Computed values

hexagonal InSc$_{3}$ [No. 194] was studied in HSEsol, where its Debye temperature θ$_{D}$ equals 376 K. In the lab, it shows a Debye temperature of 343 K (from elastic constants, sound velocity).
smithsonite (zinc carbonate) was studied in HSE06+D3, Reuss's bound, as under hydrostatic pressure, where its K$_{0}$ equals 132 GPa. In the lab, it shows a bulk modulus of 124 GPa (compression equation of state).
Within AM05, aluminum antimonide (remark: without LO-TO splitting) is found to have a highest-frequency Γ mode without LO–TO splitting of 310 cm-1. Experiment gives it a highest zone-centre phonon of 319 cm⁻¹ (infrared reststrahlen reflectivity).
fluorite-type strontium fluoride was studied in MS2, where its unit-cell edge length a equals 5.790 angstrom. Experiment gives SrF2 (Fm-3m) a = 5.8 Å.
Ba$_{2}$ZrS$_{4}$ (barium zirconium sulfide) [No. 139] (after r2SCAN+rVV10 structural relaxation) was studied in DD-r²SCANH with spin-orbit coupling, where its computed min. direct gap equals 1.84 eV.
hcp Ru [P63/mmc] was studied in vdW-DF-cx, where its elastic constant C$_{33}$ equals 701 GPa, its elastic constant C$_{44}$ equals 203 GPa and its elastic constant C$_{66}$ equals 209 GPa. In the lab, it shows a C33 of 624.2 GPa (hcp, single crystal, 298 K), a C44 of 185.3 GPa (hcp, single crystal, 173 K) and a C66 of 187.4 GPa (hexagonal, single crystal, 298 K).
Within PBE+D3, bismuth oxyiodate [No. 29] is found to have an E$_{f}$ of -0.8 eV per atom.
Within DFT (PBEsol), potassium metasilicate [No. 14] is found to have an atomic volume of 17 Å³/atom. Experimentally, it has a volume of 16.80 Å³/atom (diffraction).